Simulation summary

| formula | symmetry | system | experiment | method | remark | result |
|---|---|---|---|---|---|---|
| Pd₄W | I4/m, tetragonal | - | - | r2SCAN+SOC | - | mean density of states in a window of roughly ±0.2 eV centred on EF 0.696 states/eV per atom |
| Ag3Te | P63/mmc | (0001) surface, 4.7 Å film | - | DFT (LDA) | doubtful: it includes the strain energy of another functional's geometry | surface energy per unit area 0.93 J/m² |
| TaMoGe2Si2 | Amm2 | - | - | MVS | - | mean density of states in a window of roughly ±0.4 eV centred on EF 0.260 states/eV per atom |
| α-molybdenum(VI) oxide | - | point defect Li(Mo), 12.5% Li | undoped MoO3 (orthorhombic layered, Pnma): band gap 3.0 eV | r2SCAN+rVV10 | - | calculated largest energy gap near the Fermi level 1.274 eV; calculated HOMO-LUMO gap 0.130 eV |
| TiTaC2 | I41/amd | Si substituting for C, 1 in 16 | - | optB88-vdW | - | mean density of states in a window of roughly ±0.4 eV centred on EF 0.311 states/eV per atom |
| CuAgAuPd | P4mm, tetragonal | point defect Hg(Au), 1 in 8 | - | DFT-r2SCAN | - | lattice constant a 2.908 Å; unit-cell edge length c 7.282 Å; average nearest-neighbor distance at the 12-coordinate dopant site 2.855 Å; relative change in volume per atom 0.562 % |
| LaRhSn5 | P4/mmm | neutral Sn vacancy (12-fold site), 28-atom cell, from the pure elements | - | PET-MAD-S 1.6 (machine-learned potential) | - | defect formation enthalpy ΔHf 0.04 eV |
| (100)-oriented MoTiN surface | P4/nmm, tetragonal | 4.6 Å film | - | DFT-r2SCAN | - | avg. NN distance rNN 1.999 Å; slab thickness between the outermost nuclei 2.970 Å; separation of the closest pair of atoms 1.928 Å |
| Ge₅Si | C2/m, monoclinic | - | - | DFT-HSE06 | - | calculated bandgap energy 0.91 eV |
| RbZn2BO3Cl2 | R32 | - | - | SCAN+rVV10 | doubtful: it includes the strain energy of another functional's geometry | formation energy per atom -2.07 eV/atom |
| Ru₆NbTa₂Ti₃ | I4/mmm, tetragonal | neutral point defect Ta(Ti) (site 1 of 2), 24-atom cell, from the pure elements | - | DFT-r2SCAN | - | defect formation enthalpy ΔHf 1.21 eV |
| orthorhombic lithium indium sulfide | - | - | band gap 3.57 eV (orthorhombic wurtzite-type (beta-NaFeO2 type), single crystal, 300 K, optical absorption edge) | optB88-vdW | - | calculated lowest direct bandgap 2.235 eV |
| Ga2S2Te | I41md | Ti substituting for Ga, 1 in 12 | - | DSH | - | calculated largest energy gap near the Fermi level 2.778 eV; calculated HOMO-LUMO gap 2.778 eV; net spin magnetisation per cell 1 μB; largest on-site spin moment 0.878 μB |
| tetragonal BaO2 | I4/mmm | Be substituting for O, 1 in 32 | - | DFT-HSE06 | - | calculated HOMO-LUMO gap 1.965 eV |
| MgBaO₂ | P3₁21, trigonal | - | - | HSEsol | - | second-order elastic constant C44 46.35 GPa; Poisson's ratio νH in the Hill approximation 0.293; longitudinal sound velocity vl (polycrystalline) 5.546 km s⁻¹; transverse sound velocity vt of the polycrystalline aggregate 2.999 km s⁻¹; θD^el 391.7 K |
| Ta5Nb3N6 | C2/m | - | - | DFT-PBEsol | - | longitudinal sound velocity vl (polycrystalline) 6.396 km s⁻¹; transverse sound velocity vt of the polycrystalline aggregate 3.477 km s⁻¹; θD^el 509.9 K |
| ordered LaPd₂In₀.₅Al₀.₅ | P3̄m1, trigonal | - | - | AM05 | - | mean density of states in a window of roughly ±0.4 eV centred on EF 0.552 states/eV per atom |
| AuCo₂S₄ | I4₁/amd, tetragonal | - | - | DFT-r2SCAN | - | lattice constant a 6.834 Å; unit-cell edge length c 9.665 Å |
| HfZr2NbS8 | C2/m | sheet, 2 layers | - | rev-vdW-DF2 | - | mean density of states in a window of roughly ±0.2 eV centred on EF 0.329 states/eV per atom |
| Cs₂Sb₂Al₂O₇ | P3̄m1, trigonal | point defect Ba(Cs), 1 in 6 | - | DFT-HSE06 | - | calculated largest energy gap near the Fermi level 4.385 eV; calculated HOMO-LUMO gap 0.000 eV |
| Hf₆N₂O | P3̄1m, trigonal | neutral point defect Va(N), 27-atom cell, from the pure elements | - | r2SCAN+SOC | doubtful: it includes the strain energy of another functional's geometry | defect formation enthalpy ΔHf 3.49 eV |
| ErFe2B2 | I4/mmm | - | - | DFT-PBEsol | - | spin polarisation in the vicinity of the Fermi level -78.14 %; largest on-site spin moment 2.632 μB |
| Zr₃N₄ (zirconium(IV) nitride) | R3̄m, rhombohedral | neutral point defect Va(Zr) (6-fold site), 28-atom cell | undoped Zr3N4 (phase not stated): band gap 2.2 eV (approximate value) | r2SCAN+rVV10 | doubtful: the moment doesn't fit the electron count, so bands are partly filled on this k-mesh | calculated largest energy gap near the Fermi level 0.421 eV; calculated HOMO-LUMO gap 0.000 eV |
| Fe₅Si | Cmmm, orthorhombic | - | - | HSEsol | - | net spin moment 2.17 μ_B/atom |